Simulation summary

Within CHGNet 0.3.0 (machine-learned potential), Ga5N3As2 in R3m (remark: doubtful: it relaxed to a cell whose proportions differ from the given one's by over 8%) is found to have a minimum optical phonon frequency ω_min at the Γ point (imaginary modes negative) of 34.72 1/cm.
Within HISS+SOC, La4Ga4SeS in C2/m is found to have an average volume per atom of 25 A^3/atom.
Within SCAN+rVV10, FeN in I4/mmm is found to have an average volume per atom of 9 A^3/atom. Experiment gives FeN (F-43m) a volume of 9.99 Å³/atom (diffraction).
NiCu2 in P-3m1 (+0.75% uniaxial strain along [11-20]) was studied in SCAN, where its electronic density of states near the Fermi level (within about 0.2 eV) equals 0.571 states/eV per atom and its average Fermi velocity equals 4.979 10⁵ m/s.
BaPd2P2 in P4/mmm was studied in DFT-r2SCAN, where its formation energy per atom equals -0.9 eV per atom.
Within optB88-vdW, TiWAlC in P-3m1 is found to have an electronic density of states near the Fermi level (within about 0.2 eV) of 0.358 states/eV per atom.
Na4BaP2 in R-3m was studied in PBEsol+D3(BJ), where its average volume per atom equals 23 A^3/atom.
Sr3AsClBr2 in P4/mmm was studied in HSEsol, where its computed Eg (direct) equals 2.150 eV, its directionally averaged hole effective mass (harmonic mean) equals 0.379 m_e, its G_Hill equals 21.76 GPa, its Young's modulus (Voigt–Reuss–Hill average) equals 53.89 GPa, its elastic constant C11 equals 85.48 GPa and its elastic constant C12 equals 10.16 GPa.